First-principles data

We ran r²SCAN on the Ti-Nb-W-Al compound TiNb3W2Al2 in #107 and found that its mean density of states in a window of roughly ±0.4 eV centred on E_F is 0.578 states/eV per atom, its max. Γ phonon freq. (computed cell) is 336.8 cm⁻¹ and its ΔE_mix vs. P4/mmm Ti2WAl and P4/mmm Nb2WAl is -19.34 meV/atom. We ran r²SCAN on ruthenium silicide (RuSi) in #129 and found that its mean density of states in a window of roughly ±0.4 eV centred on E_F is 0.491 states/eV per atom. When calcium ruthenium phosphide (CaRuP) in #129 is calculated with r2SCAN+SOC (remark: doubtful: the cell's symmetry or starting geometry may have kept it from a lower structure), the mean density of states in a window of roughly ±0.4 eV centred on E_F is 0.543 states/eV per atom. When WTiZrSnS8 in #2 is calculated with GGA-PBEsol, the mean density of states in a window of roughly ±0.4 eV centred on E_F is 0.355 states/eV per atom. We ran HSE12 on W3Zn2CdAl6 in Fmmm and found that its mean density of states in a window of roughly ±0.4 eV centred on E_F is 0.055 states/eV per atom. We ran r²SCAN on AlB2-type TaB2 and found that its mean density of states in a window of roughly ±0.4 eV centred on E_F is 0.321 states/eV per atom, its intraband plasma frequency ω_p (isotropic average) is 9.326 eV, its free-carrier plasma energy in the ab plane is 9.195 eV, its c-axis Drude plasma frequency is 9.582 eV, its direction-averaged ρλ is 5.763 10⁻¹⁶ Ω m² and its product of resistivity and electron mean free path in the ab plane is 5.849 10⁻¹⁶ Ω m². When the Ni-In-Sn compound Ni6In5Sn in #155 ([0001]–[1-100] shear strain: +1.5%) is calculated with DFT-LDA, the mean density of states in a window of roughly ±0.4 eV centred on E_F is 0.551 states/eV per atom. When barium nickel silicide (BaNiSi) in #129 is calculated with GGA-PBEsol, the mean density of states in a window of roughly ±0.4 eV centred on E_F is 0.753 states/eV per atom. We ran PBEsol+SOC on CsTaF3 in Pm-3m (remark: doubtful: a missing or small moment may come from starting with too little spin, or none) and found that its mean density of states in a window of roughly ±0.4 eV centred on E_F is 0.860 states/eV per atom. When TaSi5C6 in #156 is calculated with vdW-DF-cx, the mean density of states in a window of roughly ±0.4 eV centred on E_F is 0.179 states/eV per atom. When cobalt germanide (CoGe2) in #64 is calculated with GGA-PBEsol, the mean density of states in a window of roughly ±0.4 eV centred on E_F is 0.443 states/eV per atom. We ran WC on Ca4Cd in P-1 and found that its mean density of states in a window of roughly ±0.4 eV centred on E_F is 1.009 states/eV per atom. When magnesium niobium oxide (Mg2NbO3) in #12 is calculated with r²SCAN, the mean density of states in a window of roughly ±0.4 eV centred on E_F is 0.146 states/eV per atom, the arithmetic mean of the Voigt and Reuss shear moduli is 133.7 GPa, the Young's modulus (Voigt–Reuss–Hill average) is 329.4 GPa, the max. Γ phonon freq. (computed cell) is 686.8 cm⁻¹, the Hill-averaged Poisson ratio is 0.232 and the longitudinal wave velocity of the polycrystalline aggregate is 8.419 km/s. We ran TM on CoCu5 in P2/m and found that its mean density of states in a window of roughly ±0.4 eV centred on E_F is 0.627 states/eV per atom, its spin polarisation near the Fermi level is -48.37 % and its maximum spin magnetic moment on a single atom is 1.522 Bohr magnetons. When the Ru-Cd compound RuCd2 in #140 is calculated with WC, the mean density of states in a window of roughly ±0.4 eV centred on E_F is 0.659 states/eV per atom. When barium indium gallium silicide (Ba4In3Ga3Si2) in #44 is calculated with r2SCAN+SOC, the mean density of states in a window of roughly ±0.4 eV centred on E_F is 0.478 states/eV per atom. When FeVO4 in F222 is calculated with r²SCAN, the mean density of states in a window of roughly ±0.4 eV centred on E_F is 0.149 states/eV per atom, the max. Γ phonon freq. (computed cell) is 832.6 cm⁻¹ and the maximum spin magnetic moment on a single atom is 3.811 Bohr magnetons. Measurements on FeVO4 (P-1) find an ordered moment of 4.51 μB (for Fe, the largest of three sites, along the ellipse's major axis, at 2 K, by neutron diffraction). We ran optPBE-vdW on the Ru-Ir-Zn-Pd compound RuIr2Zn6Pd3 in #65 and found that its mean density of states in a window of roughly ±0.4 eV centred on E_F is 0.589 states/eV per atom. When In3N2P in #156 (uniaxial [11-20] strain of +3%, laterally clamped) is calculated with HSE, the mean density of states in a window of roughly ±0.4 eV centred on E_F is 0.048 states/eV per atom, the elastic strain energy is 8.061 meV/atom and the uniaxial stress (+ tensile, − compressive) is 4.603 GPa. We ran r2SCAN+rVV10 on strontium calcium nickel silicide (Sr2CaNi3Si6) in #12 and found that its mean density of states in a window of roughly ±0.4 eV centred on E_F is 0.330 states/eV per atom and its ΔE_mix vs. R-3m SrNiSi2 and R-3m CaNiSi2 is 4.997 meV/atom. We ran SG4 on lutetium scandium indium sulfide (LuScIn4S8) in #12 and found that its mean density of states in a window of roughly ±0.4 eV centred on E_F is 0.382 states/eV per atom. We ran MS-PBEl on the Nb-Mo-V compound NbMoV4 in #119 and found that its mean density of states in a window of roughly ±0.4 eV centred on E_F is 0.831 states/eV per atom and its ΔE_mix vs. Fd-3m NbV2 and Fd-3m MoV2 is -29.05 meV/atom. When ordered ZrS0.5Te1.5 in #8 is calculated with r2SCAN+D3(BJ), the mean density of states in a window of roughly ±0.4 eV centred on E_F is 0.183 states/eV per atom. We ran r²SCAN on Ti8Mo2NiPt in I4/mmm and found that its mean density of states in a window of roughly ±0.4 eV centred on E_F is 1.258 states/eV per atom.